| Crystal | Space group | Case | measured | Method | Mean atomic volume [Å^3/atom] |
|---|---|---|---|---|---|
| tetragonal cesium monosilicide | I41/acd, #142 | +1.5% biaxial strain in the (100) plane | unstrained CsSi (P-43n): volume 38.53 Å³/atom (293 K, diffraction) | PBEsol | 36 |
| rhombohedral Sr3CrAlO6 (strontium chromium aluminum oxide) | R-3c, #167 | - | - | PBE+U | 13 |
| orthorhombic V3FeO4F4 | Ama2, #40 | - | - | PBE+U | 12 |
| trigonal intermetallic Au2CuSn3 | P-3m1, #164 | +2% uniaxial strain along [1-100] | - | PET-OMat-S (machine-learned potential) | 23 |